Formula; Space group; System; Theory; Remark; Result; lab value
In5AlP4Sb2; Pm; -; hybrid DFT (HSE06); -; computed band gap 0.43 eV; -
Pt4Se7Te; P3m1; As substituting for Se (site 1 of 7), 1 in 21; r2SCAN-L; -; DOS within ~0.4 eV of E_F 0.250 states/eV per atom; -
RbAgH2Br4; I222; -; PET-MAD-S 1.6+D3(BJ) (machine-learned potential); -; cell volume per atom 27.0 Å³ per atom; -
In3AlP2Sb2; Cmm2; -; DFT (PBEsol); -; cell volume per atom 28.3 Å³ per atom; -
ordered In0.8Ga0.2Te0.8Se0.2(100); Imm2; film thickness 6.4 Å; hybrid DFT (HSE06); doubtful: it includes the strain energy of another functional's geometry; surface energy 0.31 J/m²; -
SrCa5S6(010); C2/m; film thickness 18.1 Å; rev-vdW-DF2; -; electron affinity (EA) 2.86 eV; -
CdHg4Te5; I-4; Br substituting for Te (next to 4 Hg), 20% Br; hybrid DFT (HSE06); -; "computed largest gap near E_F 0.306 eV; computed energy gap between occupied and unoccupied states 0.000 eV"; undoped CdHg4Te5 (alloy, F-43m): band gap = 0.15 eV (295 K, standard empirical value)
Sr2IrAuC; P4/mmm; P_C center, substituted fraction x = 1/6; hybrid DFT (HSE06); -; ΔE_sub -1.34 eV; -
W2Pt3Pd(110); Pmm2; film thickness 9.0 Å; DFT (r2SCAN); -; computed band gap 0.00 eV; -
ordered AgAl0.5Ga0.5S0.5Te1.5; P1; -; DFT (PBEsol); doubtful; "one-third of the trace of the high-frequency dielectric tensor 9.929; long-wavelength index of refraction (isotropic average) 3.151"; -
CuCoAs; P4/nmm; Sn_As center, substituted fraction x = 1/8; DFT (PBEsol); -; ΔE_sub 0.60 eV; -
TaAu5; -; (10-10)-oriented slab, ~13 Å thick ({11-20} of the parent hexagonal lattice); hybrid DFT (HSE06); -; computed band gap 0.00 eV; -
TiRuRhZn; -; (110)-oriented slab, thickness ~9 Å, Co replacing the outermost Rh atoms; HISS+SOC; doubtful: the run may have ended in a false, metastable or unconverged electronic or spin state; DOS within ~0.2 eV of E_F 0.408 states/eV per atom; -
InNiO3(11-20); R3c; film thickness 10.4 Å; PBEsol+U; doubtful: it includes the strain energy of another functional's geometry; surface energy 1.27 J/m²; -
MgTiO3(100); P-1; film thickness 15.1 Å; DFT (r2SCAN); -; surface energy 0.90 J/m²; -
tungstenite (WS2); P63/mmc; Ge_S center, substituted fraction x = 1/16; BEEF-vdW; doubtful: it relaxed to a cell whose proportions differ from the given one's by over 8%; ΔE_sub 3.38 eV; -
V2NAs(11-20); P63/mmc; film thickness 7.6 Å; DFT (r2SCAN); -; WF 4.68 eV; -
WPd5Cu4; P4/mmm; -; PET-MAD-S 1.6 (machine-learned potential); -; "elastic stiffness c44 106.2 GPa; ν_H 0.329; longitudinal wave speed c_L in a polycrystal 4.592 km/s; shear sound speed (polycrystalline) 2.317 km/s; elastic-constant Debye temperature T_D 323.8 K"; -
TiSiO4(010); P21/c; film thickness 8.8 Å; DFT (r2SCAN); -; surface energy 0.94 J/m²; -
Cu2ZnSiS2Se2; C2; Cl substituting for S, 25% Cl; hybrid DFT (HSE06); -; "computed largest gap near E_F 0.934 eV; computed energy gap between occupied and unoccupied states 0.934 eV; net spin magnetisation per cell 1 Bohr magnetons; highest spin moment of any atom 0.260 Bohr magnetons"; -
ScNbSi(100); P4/nmm; film thickness 9.6 Å; DFT (PBEsol); -; surface energy 2.16 J/m²; -
La3YSb3Bi; Immm; -; DFT (r2SCAN); -; E_form -1.43 eV per atom; -
BaTa2O6; P-31m; -; AM05; doubtful: it includes the strain energy of another functional's geometry; E_form -3.10 eV per atom; -
FeCo6Ni2; Immm; (001) surface, 10.5 Å film; DFT (r2SCAN); -; "⟨d_NN⟩ 2.434 Å; slab thickness between the outermost nuclei 9.011 Å; separation of the closest pair of atoms 2.426 Å"; -
MgTiIrPt; I-4m2; -; WC; -; "DOS within ~0.2 eV of E_F 0.306 states/eV per atom; Fermi velocity averaged over the Fermi surface 6.090 10⁵ m/s"; -
ordered In0.5Ga0.5P(010); Cm; film thickness 8.0 Å; hybrid DFT (HSE06); -; "⟨d_NN⟩ 2.393 Å; slab thickness between the outermost nuclei 6.614 Å; separation of the closest pair of atoms 2.326 Å"; -
CaY2Te3; -; (010) film, about 9 Å thick; DFT (r2SCAN); -; DOS within ~0.2 eV of E_F 0.462 states/eV per atom; -
Cu3Sn; I4/mmm; -; r2SCAN+D3(BJ)-ATM; -; DOS within ~0.4 eV of E_F 0.269 states/eV per atom; -
La4Ir3RhAu2; Cm; -; BLYP; -; DOS within ~0.4 eV of E_F 0.614 states/eV per atom; -
Ca2NbN3; C2/c; -; hybrid DFT (HSE06); -; cell volume per atom 15.3 Å³ per atom; -
Ca2La3Ir2(110); C2/m; film thickness 11.2 Å; DFT (PBEsol); -; DOS within ~0.2 eV of E_F 0.833 states/eV per atom; -
Y2Ta2C3(001); C2/m; film thickness 16.3 Å; HSE12s; -; DOS within ~0.2 eV of E_F 0.368 states/eV per atom; -